## cesium hexafluoroaurate(V) in R-3
HSE06 hybrid DFT results
formation energy: -1.55 eV per atom

## Al₄ZrTi₂O₁₂ in R-3
LAK results
calculated energy band gap: 3.76 eV

## MgCoIrSn in F-43m
MACE-MPA-0 (machine-learned potential) results
remark: without LO-TO splitting
highest phonon wavenumber at q = 0 (without LO–TO splitting): 271 cm⁻¹

## MnH2 in I4/mmm
HSE06 hybrid DFT results
remark: not the ground state
net magnetic moment μ: 0.00 μB per atom

## Ta₂CrOs in P4/mmm
HSE06 hybrid DFT results
minimum optical phonon frequency ω_min at the Γ point (imaginary modes negative): 107.3 cm⁻¹

## Mn₂FeCo in Amm2, under biaxial strain of +0.5% in the (001) plane
r2SCAN meta-GGA results
lattice constant a: 3.862 angstrom
lattice parameter b: 2.434 angstrom
length of lattice vector c: 17.43 angstrom
calculated density: 9.107 g/cm3
avg. NN distance r_NN: 2.336 angstrom
min. Co–1NN distance: 2.311 angstrom

## Mo3Co4Sn2 in P-3m1, +3.38% shear strain between [1-100] and [0001]
HISS results
calculated energy band gap: 0.00 eV

## rock-salt CaO in Fm-3m
rev-vdW-DF2 results
calculated E_g^dir: 4.070 eV
expt.: smallest direct gap = 7.08 eV (assigned to Γ though others put the least direct gap at X, at an unstated temperature)